First-principles data

Task: estimate the DFT (PBEsol) result for RbPbI₂Br (space group P4/mmm) (under 2 GPa pressure).
Answer: volume 41.9 Å³ per atom

Q: What does DFT (PBE) give for AuSn₂ (space group Fm-3m)?
A: The volume is 26.2 Å³ per atom.
In experiments on AuSn2 (Pbca), the volume is 23.72 Å³/atom (diffraction).

Q: What does DFT (r2SCAN) give for δ′-NbN (space group P6₃/mmc) (biaxially strained by +1% in the (0001) plane)?
A: The volume is 10.8 Å³ per atom.
In experiments on unstrained NbN (P63/mmc), the volume is 10.55 Å³/atom (diffraction).

Q: What does PET-MAD-S 1.6+D3(BJ) (machine-learned potential) give for Al2O3 (space group R3m) (+2.4% uniaxial strain along [0001])?
A: The volume is 9.1 Å³ per atom.
Experimentally, unstrained Al2O3 (R-3c) has a volume of 8.47 Å³/atom (diffraction).

Q: What does DFT (PBEsol) give for ordered Cd₀.₈Hg₀.₂S (space group P3m1) (ε_[0001] = +0.8%, uniaxial)?
A: The volume is 25.0 Å³ per atom.

Task: estimate the PBE+D3 result for As (space group C2/m).
Answer: volume 20.1 Å³ per atom
Measurements on As (R-3m) find a volume of 21.30 Å³/atom (4 K, diffraction).

Task: estimate the DFT (PBEsol) result for GeSi₂N₄ (space group Pm) (under 1.5 GPa pressure).
Answer: volume 11.0 Å³ per atom

Q: What does DFT (PBEsol) give for orthorhombic tridymite (SiO₂) (space group C222₁)?
A: The volume is 15.4 Å³ per atom.
In the lab, it shows a volume of 15.08 Å³/atom (diffraction).

Task: estimate the DFT (PBE) result for CaCO₃ (space group Pnma) (biaxially strained by -1% in the (010) plane).
Answer: volume 12.7 Å³ per atom
When unstrained CaCO3 (Pnma) is measured, the volume is 11.35 Å³/atom (diffraction).

Task: estimate the PBE+U result for KBaNiO₃ (space group Cmce).
Answer: volume 17.8 Å³ per atom

Q: What does PET-OMat-S (machine-learned potential) give for Bi-IV (biaxially strained by +1% in the (001) plane)?
A: The volume is 32.7 Å³ per atom.
In the lab, unstrained Bi (R-3m) shows a volume of 35.39 Å³/atom (diffraction).

Q: What does MS2 give for rock-salt ScN (space group Fm-3m)?
A: The volume is 11.4 Å³ per atom.
When it is measured, the volume is 10.94 Å³/atom (diffraction).

Task: estimate the DFT (LDA) result for zinc-blende Si₀.₅Sn₀.₅.
Answer: volume 26.7 Å³ per atom

Q: What does DFT (r2SCAN) give for Mg₂SiO₄ (space group P-3m1)?
A: The volume is 10.4 Å³ per atom.
Experimentally, Mg2SiO4 (Pnma) has a volume of 10.34 Å³/atom (diffraction).

Task: estimate the DFT (PBE) result for Ag₂Cu₃NiSn₂ (space group R3m).
Answer: volume 16.1 Å³ per atom

Task: estimate the PET-MAD-S 1.6 (machine-learned potential) result for Li₄AgCuBi₂ (space group R3m).
Answer: volume 18.3 Å³ per atom

Q: What does PET-OMAD-S (machine-learned potential) give for ordered Mg₀.₅Zn₀.₅O (space group P4mm)?
A: The volume is 9.6 Å³ per atom.

Q: What does PET-OMat-S (machine-learned potential) give for YNiSi₃ (space group Cmmm)?
A: The volume is 16.4 Å³ per atom.
When YNiSi3 (Amm2) is measured, the volume is 16.59 Å³/atom (diffraction).

Task: estimate the PET-OMat-S (machine-learned potential) result for ordered Mg₀.₅Cd₀.₅SnP₂ (space group I-4) (biaxially strained by +1% in the (001) plane).
Answer: volume 26.1 Å³ per atom

Q: What does DFT (PBE) give for SnMoN2Br2 (space group P-6m2)?
A: The volume is 22.1 Å³ per atom.

Task: estimate the DFT (r2SCAN) result for ordered Ge₀.₂Si₀.₈C (space group P3m1).
Answer: volume 10.6 Å³ per atom

Q: What does DFT (PBEsol) give for ordered InAs₀.₇₅Sb₀.₂₅ (space group Amm2)?
A: The volume is 29.8 Å³ per atom.

Q: What does PBE+D3(BJ) give for ordered Hf₀.₅Zr₀.₅S₂ (space group P-3m1)?
A: The volume is 21.7 Å³ per atom.

Task: estimate the DFT (PBEsol) result for SiC (space group Amm2) (+3% biaxial strain in the (001) plane).
Answer: volume 11.3 Å³ per atom
In the lab, unstrained SiC (R3m) shows a volume of 10.33 Å³/atom (diffraction).